r²SCAN gives VS in P1 a mean atomic volume of 16.2 Å³/atom. In the lab, VS (P63/mmc) shows a volume of 14.21 Å³/atom (diffraction).
r²SCAN gives Li3Ti3Nb5Co8Si8 in Amm2 a magnetic moment of 0.00 μB per atom.
r²SCAN gives Ca3N2 in P-3m1 a formation energy per atom of -0.87 eV/atom. Experimentally, Ca3N2 (pseudo-hexagonal) has a formation enthalpy of -105 kcal/mol (298 K).
learned potential, on a structure that it relaxed and DFT didn't predicts that a (001) slab of Ta8W7Au6 in Fmmm has a H adsorption energy from a machine-learned potential (geometry optimized with that potential, not DFT) of -0.04 eV.
r²SCAN gives NaPO3 in C2/c a formation energy per atom of -2.38 eV/atom. In experiments on NaPO3 (phase not stated), the formation enthalpy is -288.6 kcal/mol, or -2.503 eV/atom (298 K).
r2SCAN, against HSE06's band edges gives a substitutional N impurity at the O site in KTl7U2O10 in Pm a depth of the donor charge transition level from the CBM of 2.17 eV, a depth ΔE of the deepest defect level from the closer of E_c and E_v of 0.57 eV and an E_A − E_V of the dopant of 0.57 eV.
r2SCAN+rVV10 gives a (310) slab of Li7BiS2 in C2/m an ionization potential (IP) of 3.43 eV.
HSE06 predicts that WSi2P4 in R3m has a calculated min. direct gap of 1.09 eV and a calculated band gap including spin-orbit coupling of 0.76 eV.
the study of a defect (r2SCAN+rVV10, against HSE06's band edges) gives Zr on Al's site in InAlN2 in P1 a defect formation energy at mid-gap under the most favorable growth conditions of -1.01 eV.
HSE06+D3 predicts that Ba2GaAs2F in Ibam has a calculated energy band gap of 1.28 eV.
r²SCAN gives a (100) slab of CoSbAs in P2_1/c a H2 adsorption energy ΔE_ads in the molecular state from r2SCAN of -0.33 eV.
derived from HSE06, and from the study of self-trapping (r2SCAN+rVV10, with the carrier's self-interaction removed), with any spin-orbit correction predicts that KNaIn2F6 in Pc has a calculated E_g (incl. any SOC shift) − STH level depth of 1.37 eV.
r²SCAN gives a (110) slab of Sm3BCN4 in Imm2 a work function of 2.98 eV.
r2SCAN+rVV10 gives V2O5·3H2O in P1 a magnetic moment of 0.00 μB per atom.
r²SCAN predicts that CdIn2GeN4 in I-42m has a r2SCAN high-frequency relative permittivity of 7.73.
r²SCAN predicts that KPt5 in P6/mmm has a mean atomic volume of 18.6 Å³/atom.
r²SCAN predicts that Sc3Os2Si3 in Cmcm has a theoretical density of 7.37 g/cc, a signed distance to the hull of all other phases (positive above) of 9 meV atom⁻¹, a cohesion energy of 6.17 eV/atom and a density of states at the Fermi energy of 0.35 per eV per atom.
r²SCAN predicts that a (103) slab of Ni3Zn2Si in P4/mmm (nonmagnetic calculation) has an E_surf of 1.48 J/m².
r2SCAN+rVV10 predicts that ordered Ba0.5Ca0.5O in Pnma has a shear modulus G of 41 GPa and an E of 106 GPa.
r²SCAN predicts that a (21-30) slab of Ni3GaSb in P-6m2 (nonmagnetic calculation) has an E_surf of 1.57 J/m².
r²SCAN predicts that a (12-32) slab of Nb6Ni16Ge3As4 in R-3m (nonmagnetic calculation) has an E_surf of 1.89 J/m².
r²SCAN gives Sc5Pt9ZnSn4 in I-4 a magnetic moment of 0.00 μB per atom.
r²SCAN predicts that RbTi2W3N6 in P-6m2 has a theoretical density of 10.39 g/cc, a cohesion energy of 6.03 eV/atom and a density of states at the Fermi energy of 0.436 per eV per atom.
r²SCAN predicts that Zn4Ge5P6Te in F-43m has a mean atomic volume of 21.2 Å³/atom.